Simulation summary

Within GFN1-xTB (tight binding), Ti8C5 in R-3m (-0.75% uniaxial strain along [0001]) is found to have a volume of 11.8 Å³/atom.

Within rSCAN, MgCdO$_{2}$ in P4/mmm is found to have a volume of 11.6 Å³/atom.

In$_{2}$GaAs$_{2}$Sb in P-3m1 ((0001) in-plane biaxial strain of -0.8%) was studied in MACE-MPA-0 (machine-learned potential), where its volume equals 23.5 Å³/atom.

Within PBE, Li$_{2}$SbNbS$_{6}$ in R-3 is found to have a volume of 20.7 Å³/atom.

BaSrFeBiO$_{6}$ in F-43m (uniaxial strain ε = +1% along [110]) was studied in PBEsol (remark: not the ground state), where its volume equals 13.7 Å³/atom.

Within PET-OMat-S (machine-learned potential), ZrRuSi$_{2}$ in Pmn2$_{1}$ is found to have a volume of 15.3 Å³/atom.

Sb$_{2}$Se$_{2}$Te in R-3m was studied in PBE+D3(BJ), where its volume equals 27.9 Å³/atom. In the lab, Sb2Se2Te (R3m) shows a volume of 28.79 Å³/atom (diffraction).

CSi3 in P3m1 (at 1.5 GPa) was studied in LDA, where its volume equals 14.8 Å³/atom.

MgZnTe$_{2}$ in P-4m2 was studied in PBEsol, where its volume equals 30.6 Å³/atom.

Within r2SCAN, Al$_{2}$TaNbO$_{8}$ in Pnc2 is found to have a volume of 10.0 Å³/atom.

rock-salt AgCl in Fm-3m was studied in PBEsol, where its volume equals 20.2 Å³/atom. When it is measured, the volume is 21.33 Å³/atom (diffraction).

Within PBE, LiAuS in Fddd (+2% biaxial strain in the (100) plane) is found to have a volume of 19.8 Å³/atom. Experimentally, unstrained LiAuS (Fddd) has a volume of 18.69 Å³/atom (153 K, diffraction).

BaReO$_{3}$ in Pm-3m ((111) in-plane biaxial strain of +0.5%) was studied in MACE-MPA-0 (machine-learned potential), where its volume equals 13.5 Å³/atom.

Within r2SCAN+D3(BJ), simple cubic Bi in Pm-3m is found to have a volume of 33.9 Å³/atom. Measurements on Bi (R-3m) find a volume of 35.38 Å³/atom (diffraction).

HfTaN2 in P-6m2 (+1.5% uniaxial strain along [0001]) was studied in PET-OMAD-S (machine-learned potential), where its volume equals 10.9 Å³/atom.

Within PBE, NiCu in P-6m2 is found to have a volume of 11.3 Å³/atom.

Within MACE-MPA-0 (machine-learned potential), In$_{2}$PAs in R3m (uniaxial strain ε = +3% along [11-20]) is found to have a volume of 28.4 Å³/atom.

Within PBEsol, GeSi3O8 in P2/m is found to have a volume of 8.3 Å³/atom.

AuTlCl$_{4}$ in C2/m was studied in PBE+D3(BJ), where its volume equals 26.3 Å³/atom. In experiments on AuTlCl4 (C2/c), the volume is 28.26 Å³/atom (diffraction).

Within PBEsol, Ruddlesden-Popper Sr2SnO4 in I4/mmm is found to have a volume of 14.8 Å³/atom.

Within PBEsol, Li$_{4}$Na$_{2}$HgPb in P4/mmm ((001) in-plane biaxial strain of -0.8%) is found to have a volume of 20.5 Å³/atom.

Zr$_{3}$Mo$_{2}$N$_{5}$ in R-3m (at 2 GPa) was studied in PBEsol, where its volume equals 10.9 Å³/atom.

Within PBE, Al3GaInAs5 in R3m is found to have a volume of 24.7 Å³/atom.

Within PET-OMAD-S (machine-learned potential), HfCo$_{6}$Ge$_{6}$ in P6/mmm is found to have a volume of 12.7 Å³/atom.